DFT results

crystal & symmetry & theory & remark & result & experiment \\
\hline
In2Ga2AlAs2P3 & Cm & HSE & - & computed electronic band gap 1.81 eV & - \\
NaGeSb & R3m & GGA-PBEsol & - & ΔH$_{f}$ -0.18 eV atom⁻¹ & - \\
CaNi4S8 & R-3m & PBEsol+DMFT & - & computed electronic band gap 0.00 eV & - \\
Ag2HgPbSTe3 & Cm & PET-OMAD-S (machine-learned potential) & without LO-TO splitting & maximum zone-center phonon frequency (no LO-TO splitting) 247 1/cm & - \\
NbV$_{5}$Ir$_{2}$ & P$\bar{4}$m2 & HSE & - & V/N 13.9 A^3/atom & - \\
copper(II) oxide & F$\bar{4}$3m & GGA-PBEsol & without LO-TO splitting & maximum zone-center phonon frequency (no LO-TO splitting) 325 1/cm & CuO (monoclinic (tenorite), C2/c): highest zone-centre phonon = 625 cm⁻¹ (powder, 300 K, Raman spectroscopy) \\
CdSn$_{4}$S$_{5}$ & I4 & vdW-DF3-opt1 & - & V/N 23.5 A^3/atom & - \\
RuNiAgAl$_{2}$ & I4mm & r²SCAN & - & intrinsic resistivity at 300 K 10.0 μΩ·cm & - \\